{"formula": "Sc₄Pt₃", "sg": "R3̄m", "xc": "SevenNet-l3i5 (machine-learned potential)", "shear modulus (Hill average) [GPa]": 20.13, "Young's modulus (Hill average) [GPa]": 55.87, "elastic constant C11 [GPa]": 131.8, "elastic constant C12 [GPa]": 89.12, "elastic constant C13 [GPa]": 62.74, "elastic constant C33 [GPa]": 87.49}
{"formula": "rhombohedral barium titanate", "xc": "r2SCAN meta-GGA", "mean lattice thermal conductivity at 300 K [W/(m K)]": 6.916, "lattice thermal conductivity across the c axis at 300 K [W/(m K)]": 7.135, "lattice thermal conductivity along the c axis at 300 K [W/(m K)]": 6.479, "mean lattice thermal conductivity at 300 K with a single isotope of each element [W/(m K)]": 6.946, "observed": "BaTiO3 (P4mm): thermal conductivity = 6.2 W/(m K) (300 K), thermal conductivity = 5.5 W/(m K) (in the basal plane, 300 K, steady state), thermal conductivity = 2.6 W/(m K) (single crystal, along c, 295 K, frequency-domain thermoreflectance)"}
{"formula": "CrFe₄", "sg": "I4/mmm", "xc": "PBEsol+DMFT", "largest lasting moment of a d shell in the paramagnet [μB]": 1.916, "largest instantaneous moment of a d shell [μB]": 2.429}
{"formula": "ThSi2-type yttrium disilicide", "sg": "I4₁/amd", "case": "(110) biaxial strain, ε = +1.5%", "xc": "GGA-PBEsol", "volume [Å³/atom]": 19.1, "observed": "unstrained YSi2 (P6/mmm): volume = 17.53 Å³/atom (diffraction)"}
{"formula": "BaMgCu₂", "sg": "R3m", "xc": "SevenNet-l3i5 (machine-learned potential)", "bulk modulus [GPa]": 37}
{"formula": "Al₄NP₃", "sg": "R3m", "xc": "PET-OMAD-S (machine-learned potential)", "lowest optical phonon at the zone centre (negative if imaginary) [cm⁻¹]": 78.57}
{"formula": "AlBN₂", "sg": "Pmc2₁", "case": "at 6 GPa", "xc": "r2SCAN meta-GGA", "longest distance from Al to its first shell of neighbours [Å]": 1.870, "change in volume [%]": -2.085}
{"formula": "Ag4Al", "sg": "Immm", "xc": "EAM (force field)", "volume [Å³/atom]": 16.9}
{"formula": "Sr₂CaSnTe₂Se₂", "sg": "P2/m", "xc": "HSE12", "calculated smallest direct gap [eV]": 2.517}
{"formula": "L12 Pt₃Cd", "xc": "OFR2", "density of states within about 0.2 eV of the Fermi level [states/eV per atom]": 0.971}
{"formula": "LaSn₂", "sg": "P3̄m1", "case": "cell parameters taken from SrSn₂", "xc": "SG4", "resistivity times mean free path, ρλ (in the basal plane) [10⁻¹⁶ Ω m²]": 11.49, "resistivity times mean free path, ρλ (along c) [10⁻¹⁶ Ω m²]": 13.45}
{"formula": "Bi6WO12", "sg": "R-3", "case": "+3% shear strain between [1-100] and [11-20]", "xc": "HSE06 hybrid DFT", "calculated band gap [eV]": 3.38}